Computed values

When TaTl₂KO₄ in Cm, No. 8 is calculated with r2SCAN, the volume is 21.2 Å^3/atom.
When Bi₂Sr₃O₈ in R3̄m, No. 166 is calculated with PBEsol, the volume is 16.7 Å^3/atom.
We ran r2SCAN on Sn₂Pb₂Se₂TeS in Cm, No. 8 and found that its ΔE_f is -0.49 eV per atom.
We ran PBEsol on SnS₂ in Pbca, No. 61 and found that its lowest optical-branch frequency at the BZ center (negative for an imaginary mode) is 48.98 cm⁻¹.
When Zn₂Ge₃O₈ in C2/m, No. 12 is calculated with r2SCAN+D3(BJ)-ATM (remark: doubtful: it includes the strain energy of another functional's geometry), the ΔE_f is -1.78 eV per atom.
We ran rev-vdW-DF2 on SiCl₄ in I4̄2m, No. 121 and found that its volume is 28.2 Å^3/atom.
When W2SnP in P4mm is calculated with LDA, the density of states within about 0.2 eV of the Fermi energy is 0.495 states/eV per atom and the average v_F is 4.271 10⁵ m/s.
When Al₆PAs₅ in P4̄m2, No. 115 is calculated with PET-MAD-S 1.6 (machine-learned potential), the bulk elastic modulus is 70 GPa.
We ran DSH on AlKTe₂ in C2, No. 5 (with the lattice vectors of KAlSe₂) and found that its calculated minimum direct energy gap is 3.026 eV.
We ran HSE06 on ZnS in R3m (+4.5% biaxial strain in the (0001) plane) and found that its lowest optical-branch frequency at the BZ center (negative for an imaginary mode) is 58.92 cm⁻¹.
When Al₂SrS₄ in I422, No. 97 (+1.6% (110) biaxial strain, out-of-plane dimension fixed) is calculated with r2SCAN, the lowest optical-branch frequency at the BZ center (negative for an imaginary mode) is 61.47 cm⁻¹, the mean clamped-ion dielectric constant is 4.154 and the orientationally averaged refractive index in the long-wavelength limit is 2.038.
When ZnCdGeSe₄ in I4̄, No. 82 ([100] axis strained uniaxially by +1.2%) is calculated with PBEsol (remark: doubtful), the mean clamped-ion dielectric constant is 8.686 and the orientationally averaged refractive index in the long-wavelength limit is 2.947.
When Al₃P₂As in Imm2, No. 44 is calculated with GFN1-xTB (tight binding), the polycrystalline shear modulus in the Voigt-Reuss-Hill approximation is 35.41 GPa, the aggregate Young's modulus Y (VRH) is 90.81 GPa, the ν_VRH is 0.282, the Vickers hardness H_V from an empirical formula is 5.347 GPa, the aggregate compressional wave velocity V_P is 6.439 km s⁻¹ and the aggregate shear-wave velocity V_S is 3.547 km s⁻¹.
When GaGe2Sb in I-42d (at 4.5 GPa) is calculated with r2SCAN, the volume is 24.3 Å^3/atom.
We ran SCAN+rVV10 on HfTe in Pnma, No. 62 and found that its density of states within about 0.2 eV of the Fermi energy is 0.323 states/eV per atom.
When PdW₈ in I4/mmm, No. 139 is calculated with OFR2, the density of states within about 0.2 eV of the Fermi energy is 0.823 states/eV per atom.
When ZrSrO₃ in R3c, No. 161 is calculated with HSE06+BSE, the n_BSE(589 nm) is 2.182.
We ran PET-MAD-S 1.6 (machine-learned potential) on Al₂Ta₃ in P4/mbm, No. 127 and found that its polycrystalline shear modulus in the Voigt-Reuss-Hill approximation is 114.5 GPa, its aggregate Young's modulus Y (VRH) is 280.6 GPa, its second-order elastic constant C11 is 312.5 GPa, its second-order elastic constant C12 is 100.5 GPa, its second-order elastic constant C13 is 113.7 GPa and its second-order elastic constant C33 is 255.9 GPa.
We ran PBEsol on Al₂Se₅ in I4/m, No. 87 ([100] axis strained uniaxially by +1%) and found that its lowest optical-branch frequency at the BZ center (negative for an imaginary mode) is 98.48 cm⁻¹, its mean clamped-ion dielectric constant is 10.03 and its orientationally averaged refractive index in the long-wavelength limit is 3.167.
When GaTaSc in P4/nmm, No. 129 is calculated with r2SCAN (remark: doubtful), the density of states within about 0.2 eV of the Fermi energy is 0.454 states/eV per atom.
We ran HSE06 on Ti₄Si₃C in Pm3̄m, No. 221 and found that its volume is 14.7 Å^3/atom.
We ran HSE06 on AuLaAs in P6₃/mmc, No. 194 and found that its ΔE_f is -1.10 eV per atom.
When W₄C₂SiGe in P6̄m2, No. 187 is calculated with PET-OMat-S (machine-learned potential), the polycrystalline shear modulus in the Voigt-Reuss-Hill approximation is 75.99 GPa, the aggregate Young's modulus Y (VRH) is 205.4 GPa, the second-order elastic constant C11 is 304.0 GPa, the second-order elastic constant C12 is 148.3 GPa, the second-order elastic constant C13 is 220.9 GPa and the second-order elastic constant C33 is 332.7 GPa.
We ran rev-vdW-DF2 on SnPbSeTe in Amm2, No. 38 (-1% equibiaxial strain in (010)) and found that its elastic strain energy is 1.194 meV atom⁻¹ and its ⟨σ_∥⟩ (tension positive) is -0.569 GPa.
When V₃TiZr₄As₄ in C2/m, No. 12 is calculated with r2SCAN, the mass density is 7.097 g cm⁻³, the mean NN distance is 2.655 Å, the cell length a is 5.301 Å, the b is 14.41 Å, the c-axis lattice parameter is 5.300 Å and the conventional unit cell angle β is 90.35 degrees.
We ran PBEsol on CuRuTi₄ in P4/mmm, No. 123 and found that its ΔE_f is -0.30 eV per atom.
We ran HSE06 on Al₃NiCoRu in P4mm, No. 99 (+1% equibiaxial strain in (110)) and found that its calculated electronic band gap is 0.00 eV.
When chalcopyrite ZnSiP₂ is calculated with AM05, the calculated minimum direct energy gap is 1.234 eV. In the lab, it shows a smallest direct gap of 2.96 eV (chalcopyrite, 298 K, at Gamma).
We ran MACE-MPA-0 (machine-learned potential) on HfSi in Cmcm, No. 63 and found that its volume is 17.1 Å^3/atom. In experiments on HfSi (Pnma), the volume is 16.97 Å³/atom (diffraction).
When Zn₂HgCdSe₄ in P4̄2m, No. 111 (with the lattice vectors of CdHgZn₂S₄) is calculated with PBEsol, the lowest optical-branch frequency at the BZ center (negative for an imaginary mode) is -29.19 cm⁻¹.
We ran SevenNet-l3i5 (machine-learned potential) on Pt3O8 in R-3 and found that its volume is 11.4 Å^3/atom.
When In₅N₃Sb₂ in R3̄m, No. 166 is calculated with PBEsol, the mass density is 7.846 g cm⁻³, the mean NN distance is 2.607 Å, the cell length a is 3.325 Å, the c-axis lattice parameter is 57.01 Å and the average distance from the Sb site to its 6 nearest neighbors is 3.258 Å.